Simulation summary

[r2SCAN] Zr10ON10 (space group R3m): calculated band gap = 0.0 eV
[r²SCAN+rVV10] GdAg14Cd6GaSn6Te14Se14 (space group P1) (remark: the magnetic order is undecided): max. atomic moment = 6.98 μ_B, volume magnetization μ0M = 0.05 T, energy gain of the FM state over the most stable alternative spin configuration = 0.0 meV per magnetic atom
[r2SCAN] intermetallic RuOs3 (space group P63/mmc): formation energy = 0.0 eV atom⁻¹
[r2SCAN] Ti5Si4 (space group P41212): formation energy = -0.8 eV atom⁻¹ [observed: formation enthalpy -707 kJ/mol, or -0.814 eV/atom (direct reaction calorimetry)]
[r²SCANh] Al4Si3O12 (space group Cmcm): calculated min. direct gap = 6.24 eV, ρ_calc = 3.68 g cm⁻³, signed distance to the hull of all other phases (positive above) = 100 meV per atom
[r2SCAN] calcium iron chromium nitride Ca6FeCrN6 (space group R3): atomic volume = 16 Å³ per atom
[the study of a defect (r²SCAN, against HSE06's band edges)] copper magnesium titanium oxide Cu2MgTiO4 (space group C2/c), vacant copper site (Va_Cu): E_f(defect) at EF = (EV + EC)/2 for the most favorable chemical potentials = 0.39 eV
[r2SCAN] potassium gadolinium oxide KGdO2 (space group R-3m): modulus of elasticity in shear = 50 GPa, Young's modulus (Y) = 126 GPa
[r2SCAN] CuRu2I6 (space group Cm) (remark: the magnetic order is undecided): max. atomic moment = 0.30 μ_B, volume magnetization μ0M = 0.04 T, absolute DOS spin polarization at EF = 87 %, energy gain of the FM state over the most stable alternative spin configuration = 2 meV per magnetic atom
[r2SCAN] BiHf4Zr3O16 (space group P1): formation energy = -3.4 eV atom⁻¹
[r2SCAN] thallium strontium oxide Tl4Sr3O5 (space group C2/m): incompressibility = 32 GPa
[r2SCAN] lithium calcium copper silicide LiCaCuSi (space group Pmmn): magnetic moment per atom = 0.0 Bohr magnetons per atom